DFT results

We ran HSE06 on LaZnSi(11-20) in P-6m2, hexagonal (4.2 Å film) and found that its work function is 3.25 eV.
When RhAuGa3(110) in C2/m, monoclinic (4.4 Å film) is calculated with PET-MAD-S 1.6 (machine-learned potential) (remark: doubtful: the cells may differ in a second way, such as a distortion that only some of them made, so their differences needn't come from the stated change), the surface energy is 0.96 J/m2.
When CdHg5S3Se3 in Cm is calculated with r²SCAN, the formation energy is -0.30 eV/atom.
When MgZnHg2STe3 in Amm2, orthorhombic is calculated with PET-MAD-S 1.6 (machine-learned potential), the volume is 30.7 Å³/atom.
When a neutral silver-site vacancy (V_Ag) in Pd4Ag2Cu3 in C2/m, monoclinic (36-atom cell) is calculated with r²SCAN, the density of states within about 0.4 eV of the Fermi level is 0.546 states/eV per atom.
We ran MACE-MPA-0 (machine-learned potential) on MnPdTe4 in C2/m, monoclinic and found that its volume is 25.9 Å³/atom.
When CaPd2Sb in Pnma, orthorhombic is calculated with HISS, the computed band gap is 0.00 eV.
When gallium replacing boron (Ga_B) in CaPdNi3B in P6/mmm, hexagonal (1 in 6) is calculated with r²SCAN, the density of states within about 0.4 eV of the Fermi level is 0.554 states/eV per atom.
When a neutral carbon antisite on the nitrogen site (C_N) in nickel cyanamide in Cmcm, orthorhombic (32-atom cell, from the pure elements) is calculated with HSE06 (remark: doubtful: it includes the strain energy of another functional's geometry), the formation energy is 3.31 eV.
When a free-standing 2D crystal of RhTeCl in C2/m, monoclinic (1 layer) is calculated with optB88-vdW, the computed band gap is 1.14 eV. In the lab, bulk RhTeCl (C2/m) shows a band gap of 0.7 eV (295 K, transmission EELS excitation onset).
We ran PET-MAD-S 1.6 (machine-learned potential) on the (001) surface of Fr5HF4 in I4/m (9.2 Å film) and found that its surface energy is 0.11 J/m2.
We ran MACE-MPA-0 (machine-learned potential) on platinum replacing nickel (Pt_Ni) in Co3Ni in P6_3/mmc, hexagonal (1 in 6) and found that its substitution energy is -0.15 eV.
We ran N12 on a neutral selenium-site vacancy (V_Se) (site 2 of 3) in Pb7S4Se3 in Cm, monoclinic (42-atom cell, from the pure elements) (remark: doubtful: it includes the strain energy of another functional's geometry) and found that its formation energy is 2.10 eV.
We ran r²SCAN on dihafnium nitride in P-3m1, trigonal and found that its bulk modulus is 190 GPa.
When InAl2Ga3Se5S in Cm, monoclinic is calculated with LDA, the electron effective mass is 0.14 m_e.
When arsenic replacing phosphorus (As_P) in trisilver phosphate in R3c, rhombohedral (1 in 8) is calculated with r2SCAN+rVV10, the substitution energy is 3.81 eV.
When InGaCrAlO6 in R3, rhombohedral is calculated with SevenNet-l3i5 (machine-learned potential), the elastic Debye temperature is 602.6 K.
We ran HISS on TiTa2Nb2(100) in C2/m, monoclinic (6.7 Å film) and found that its density of states within about 0.2 eV of the Fermi level is 0.952 states/eV per atom.
We ran HSE06 on lithium replacing copper (Li_Cu) in Zr4CuAs in P4/mcc, tetragonal (1 in 4) (remark: doubtful: it includes the strain energy of another functional's geometry) and found that its substitution energy is 1.17 eV.
When Nb4AlGeC2 in P-6m2 is calculated with r2SCAN+D3(BJ)-ATM, the density of states within about 0.2 eV of the Fermi level is 0.347 states/eV per atom.
When LuAlLa6O2 in Pmma, orthorhombic is calculated with r²SCAN, the volume is 26.6 Å³/atom.
When the (100) surface of GeSc2Te4 in I-4m2 (5.8 Å film) is calculated with PBEsol, the ionization potential is 4.95 eV.
We ran r2SCAN0 on In2SeS in P3m1, trigonal and found that its computed widest gap near the Fermi level is 2.113 eV and its computed gap between filled and empty levels is 2.113 eV.
We ran HSE06 on a neutral nitrogen-site vacancy (V_N) (3-fold site) in HPN2 in P2_12_12_1, orthorhombic (32-atom cell) and found that its computed widest gap near the Fermi level is 2.242 eV, its computed gap between filled and empty levels is 2.106 eV, its net spin moment of the cell is 1 μB and its largest spin moment on one atom is 0.151 μB.